* sodium orthotitanate (space group Cmcm, orthorhombic), (001) facet: DFT (r2SCAN) surface energy 0.69 J/m²
* cubic strontium manganese trioxide, (110) facet: DFT (r2SCAN) surface energy 1.36 J/m²
* Zn$_2$HgTe$_3$ (space group Cc, monoclinic): r2SCAN+rVV10 density 6.57 g/cm³, energy above competing phases 4 meV/atom, cohesive energy 2.34 eV/atom
* Mg$_3$K$_2$Cl$_8$ (space group R$\bar{3}$m, rhombohedral): r2SCAN+rVV10 density 2.14 g/cm³, cohesive energy 3.62 eV/atom
* AlCu (space group Pmma, orthorhombic), (111) facet: DFT (r2SCAN) work function 4.52 eV
* Fe$_{16}$Li$_{12}$SiO$_{32}$ (space group P$\bar{4}$3m, cubic): r2SCAN+U formation energy -1.91 eV per atom
* Nb$_3$MgC$_3$ (space group I4$_1$32, cubic): DFT (r2SCAN) net magnetic moment 0.00 μB per atom
* HfLu$_2$S$_5$ (space group P$\bar{1}$, triclinic): an optimally tuned hybrid with spin-orbit coupling theoretical band gap 3.08 eV
* rock-salt yttrium monoarsenide, (100) facet: r2SCAN+rVV10 work function 4.01 eV
* Mo$_2$Ga$_3$Y$_3$O$_{12}$ (space group Ia$\bar{3}$d, cubic): DFT (r2SCAN) bulk modulus 170 GPa
* SnCa$_4$Se$_2$S$_3$ (space group R$\bar{3}$m, rhombohedral): DFT (r2SCAN) shear modulus 38 GPa, Young's modulus 93 GPa
* Be$_{17}$Zr$_2$ (space group R$\bar{3}$m, rhombohedral): r2SCAN+rVV10 density 3.13 g/cm³, energy above competing phases -27 meV/atom, cohesive energy 4.36 eV/atom, states at Fermi level 0.16 per eV per atom [experiment: density = 3.08 g/cm³ (X-ray)]
* GaIr$_4$Nb$_3$ (space group I4/mmm, tetragonal): BEEF-vdW density 14.62 g/cm³, energy above competing phases 119 meV/atom, states at Fermi level 0.65 per eV per atom
* Zr5Pb3 (space group P63/mcm): r2SCAN+rVV10 formation energy -0.40 eV per atom [experiment: formation enthalpy = -404 kJ/mol (give or take 0.032, by direct synthesis calorimetry)]
* 2H-SnS2 (space group P-3m1): hybrid DFT (HSE06) theoretical least direct gap 2.74 eV, theoretical band gap with spin-orbit coupling 2.32 eV [experiment: smallest direct gap = 2.88 eV (CdI2 type, single crystal, forbidden direct transitions, optical absorption), band gap = 2.3 eV (hexagonal)]
* AlMnTa (space group Cmcm, orthorhombic), (201) facet: DFT (r2SCAN) surface energy 2.42 J/m²
* ordered GeSe$_{0.8}$S$_{0.2}$ (space group Cm, monoclinic): DFT (r2SCAN) formation energy -0.17 eV per atom
* VTiZr$_2$N$_4$ (space group R$\bar{3}$m, rhombohedral), compare: mixture: LDA against the same mixture relaxed again energy in LDA above the mixture of its competing phases 121 meV per atom
* CaGeSCl (space group P$\bar{3}$m1, trigonal): DFT (r2SCAN) bulk modulus 20 GPa
* Cu$_2$SrK$_2$Ge$_2$Se$_6$ (space group C2, monoclinic): r2SCAN+rVV10 formation energy -0.90 eV per atom
* CaCu5-type LaNi5 (space group P6/mmm), (21-30) surface: DFT (r2SCAN) surface energy 1.91 J/m²
* Rb$_2$AsSe$_2$ (space group C2/m, monoclinic): HSE06+D3 net magnetic moment 0.00 μB per atom
* Al$_7$Zr$_2$Ba$_2$As (space group P$\bar{3}$m1, trigonal): DFT-PBEsol net magnetic moment 0.00 μB per atom
* Bi$_2$Ta$_4$Ti$_2$Na (space group I4/mmm, tetragonal), (001) facet: DFT (r2SCAN) surface energy 0.39 J/m²